Computed values

Q: What does DFT (r2SCAN) give for Sr2OCl2 (Cmmm, orthorhombic)?
A: The mean atomic volume is 24.1 A^3/atom.

Q: What does PET-MAD-S 1.6 (machine-learned potential) give for WP2 (C2/m) (-2.4% uniaxial strain along [001])?
A: The mean atomic volume is 14.5 A^3/atom.
Experimentally, unstrained WP2 (C2/m) has a volume of 14.60 Å³/atom (diffraction).

Q: What does DFT (PBE) give for B20 cobalt monosilicide (P213, cubic) (+3% biaxial strain parallel to (001))?
A: The mean atomic volume is 11.3 A^3/atom.

Task: estimate the DFT (PBE) result for MnCoPt3Pd3 (P-4m2, tetragonal) (uniaxial [001] strain of -1.2%).
Answer: mean atomic volume 14.8 A^3/atom

Task: estimate the PBEsol+U result for CuGeO2 (P4/nmm) (at 2.5 GPa).
Answer: mean atomic volume 13.4 A^3/atom

Task: estimate the DFT (r2SCAN) result for Ba2TiSnO6 (P4/mmm, tetragonal) (+2.4% biaxial strain parallel to (001)).
Answer: mean atomic volume 13.9 A^3/atom

Task: estimate the PW91 result for PdInSi (I4mm).
Answer: mean atomic volume 18.7 A^3/atom

Task: estimate the SevenNet-0 (machine-learned potential) result for MgZn4O5 (I-4m2).
Answer: mean atomic volume 12.4 A^3/atom

Task: estimate the DFT (r2SCAN) result for AuCu3-type YIn3.
Answer: mean atomic volume 24.6 A^3/atom
Experiment gives it a volume of 24.33 Å³/atom (diffraction).

Task: estimate the MS2 result for C54-titanium disilicide.
Answer: mean atomic volume 13.9 A^3/atom
Measurements on it find a volume of 14.14 Å³/atom (diffraction).

Q: What does RPBE give for In2Ga2P3As (R3m) (+3% biaxial strain in the (0001) plane)?
A: The mean atomic volume is 26.7 A^3/atom.

Task: estimate the DFT (PBE) result for KScCuO3 (Imm2, orthorhombic).
Answer: mean atomic volume 12.9 A^3/atom

Task: estimate the PET-MAD-S 1.6 (machine-learned potential) result for MoCoSi (P-62m, hexagonal) (uniaxial [11-20] strain of +0.75%).
Answer: mean atomic volume 12.4 A^3/atom

Task: estimate the PET-MAD-S 1.6 (machine-learned potential) result for InGaPAs (R3m, rhombohedral).
Answer: mean atomic volume 24.3 A^3/atom

Q: What does DFT (PBE) give for Tb2Co21C6 (Fm-3m, cubic)?
A: The mean atomic volume is 10.1 A^3/atom.

Task: estimate the DFT (PBEsol) result for ZrNiSi2 (Pmn21, orthorhombic) (+1% biaxial strain parallel to (001)).
Answer: mean atomic volume 14.2 A^3/atom

Task: estimate the DFT (r2SCAN) result for ZnInGe (F-43m, cubic).
Answer: mean atomic volume 22.4 A^3/atom

Q: What does MACE-MPA-0 (machine-learned potential) give for Ba3P (P63/mcm, hexagonal)?
A: The mean atomic volume is 55.9 A^3/atom.

Q: What does MACE-MPA-0 (machine-learned potential) give for Sn3SiO8 (Immm, orthorhombic)?
A: The mean atomic volume is 11.4 A^3/atom.

Q: What does GFN1-xTB (tight binding) give for In6P5As (C222, orthorhombic)?
A: The mean atomic volume is 26.8 A^3/atom.

Q: What does PET-MAD-S 1.6 (machine-learned potential) give for Ti3Ta2NbC6 (P3m1, trigonal) (+0.8% biaxial strain parallel to (0001))?
A: The mean atomic volume is 10.8 A^3/atom.

Q: What does PBE+D3(BJ) give for TiTaTe4 (P-3m1, trigonal) (uniaxial [11-20] strain of -1.5%)?
A: The mean atomic volume is 24.9 A^3/atom.

Task: estimate the PET-OMat-S (machine-learned potential) result for CuNi (P4/mmm, tetragonal).
Answer: mean atomic volume 11.2 A^3/atom

Q: What does MACE-MPA-0+D3(BJ) (machine-learned potential) give for chlorargyrite (silver chloride) (rock-salt (B1) input geometry)?
A: The mean atomic volume is 21.1 A^3/atom.
Measurements on it find a volume of 21.33 Å³/atom (diffraction).

Q: What does rigid-ion Morse (force field) give for brookite TiO2 (Pbca) (-3% biaxial strain in the (001) plane)?
A: The mean atomic volume is 10.4 A^3/atom.
Measurements on unstrained TiO2 (Pbca) find a volume of 10.72 Å³/atom (diffraction).

Task: estimate the PET-MAD-S 1.6 (machine-learned potential) result for delafossite copper indium oxide (-0.8% biaxial strain parallel to (10-10)).
Answer: mean atomic volume 13.6 A^3/atom
Experimentally, unstrained CuInO2 (R-3m) has a volume of 13.60 Å³/atom (diffraction).

Task: estimate the GFN1-xTB (tight binding) result for 18H-silicon carbide (P3m1, trigonal).
Answer: mean atomic volume 11.3 A^3/atom
In experiments on SiC (R3m), the volume is 10.35 Å³/atom (diffraction).

Q: What does rev-vdW-DF2 give for h-BN (P63/mmc) (-1.6% uniaxial strain along [0001])?
A: The mean atomic volume is 8.8 A^3/atom.
In the lab, unstrained BN (P63/mmc) shows a volume of 9.04 Å³/atom (diffraction).

Q: What does PET-MAD-S 1.6 (machine-learned potential) give for Ga2Al3P5 (I-4m2, tetragonal) (at 4.5 GPa)?
A: The mean atomic volume is 19.4 A^3/atom.

Q: What does PBE+D3(BJ) give for SnWS2Se2 (P-6m2)?
A: The mean atomic volume is 20.7 A^3/atom.

Q: What does PET-OMAD-S (machine-learned potential) give for ZrTiMo2Si8 (Pm, monoclinic)?
A: The mean atomic volume is 14.4 A^3/atom.

Q: What does PET-MAD-S 1.6 (machine-learned potential) give for Li2ClI (R-3m) (-1.2% biaxial strain in the (10-10) plane)?
A: The mean atomic volume is 21.4 A^3/atom.